Calculated properties

- rhombohedral SrTiBr6 (No. 166): HSE06 hybrid DFT computed minimum direct band gap 2.758 eV
- orthorhombic In3NbO4 (No. 44): M06-HF computed minimum direct band gap 6.890 eV
- Rb2YScSe4 (P2/m): HSE06 hybrid DFT computed minimum direct band gap 2.554 eV
- tetragonal Sc2InN3 (No. 139), (001) in-plane biaxial strain of +2.25%, no out-of-plane cell relaxation: evGW0@PBEsol computed minimum direct band gap 1.814 eV
- BeTe (F-43m), -1.5% uniaxial strain along [110]: CAM-B3LYP computed minimum direct band gap 7.127 eV, strain energy 2.334 meV/atom, uniaxial stress (tension positive) -1.753 GPa; vs observed: unstrained BeTe (F-43m): smallest direct gap = 4.2 eV
- tetragonal Ga4CO4 (No. 82): DD-PBE0+SOC computed minimum direct band gap 4.189 eV
- rhombohedral InGaZnO4 (No. 160), under uniaxial strain of -1% in the [0001] direction: v2-sregTM computed minimum direct band gap 1.369 eV; vs observed: unstrained InGaZnO4 (R-3m): band gap = 3.27 eV (powder, optical gap)
- tetragonal Hf3ZrO8 (No. 115), (100) in-plane biaxial strain of -1.5%: HSE06 hybrid DFT computed minimum direct band gap 5.988 eV
- monoclinic Cs4AuCuAs2 (No. 12), +1.5% strain along the [100] axis, no transverse cell relaxation: HISS computed minimum direct band gap 1.813 eV
- monoclinic Ge2STe (No. 8), (001) in-plane biaxial strain of +1%: r2SCAN0 computed minimum direct band gap 1.483 eV
- tetragonal Ga6P3As2Sb (No. 115): HISS computed minimum direct band gap 1.699 eV
- tetragonal Ca2SeF2 (No. 139): HSE06 hybrid DFT computed minimum direct band gap 4.127 eV, harmonic average of the effective mass of holes over crystal directions 0.659 mₑ
- trigonal ZrSn2S5Se (No. 156), (0001) in-plane biaxial strain of -1.6%: r2SCAN+D3(BJ) computed minimum direct band gap 1.359 eV
- monoclinic In3GaTeS3 (No. 6), (001) in-plane biaxial strain of +1.5%: revM06 computed minimum direct band gap 3.458 eV
- tetragonal Rb2S (No. 136): HSE06 hybrid DFT computed minimum direct band gap 2.085 eV
- K3Na6As2P (Immm), +3% biaxial strain in the (010) plane: HSE06 hybrid DFT computed minimum direct band gap 1.092 eV, strain energy 5.675 meV/atom, ⟨σ∥⟩ (tension positive) 1.191 GPa
- orthorhombic AlS (No. 58): HSE06 hybrid DFT computed minimum direct band gap 2.710 eV
- tetragonal AsGaO2S (No. 99): DFT (PBEsol) computed minimum direct band gap 2.002 eV
- rhombohedral InCuSe2 (No. 166): HSE06 hybrid DFT computed minimum direct band gap 1.372 eV; vs observed: InCuSe2 (chalcopyrite, I-42d): band gap = 1.0 eV (298 K)
- polar orthorhombic HfO2 (No. 29): HSE06 hybrid DFT computed minimum direct band gap 6.254 eV; vs observed: HfO2 (phase not stated): smallest direct gap = 5.9 eV
- tetragonal Rb2SeBr4 (No. 139), (110) in-plane biaxial strain of +2%: DFT-LDA computed minimum direct band gap 1.723 eV
- hexagonal KGaSn (No. 194): HSE12s computed minimum direct band gap 0.657 eV
- orthorhombic ZnSiN2: HISS computed minimum direct band gap 6.095 eV
- tetragonal Sc7InN8 (No. 139): HSEsol computed minimum direct band gap 1.139 eV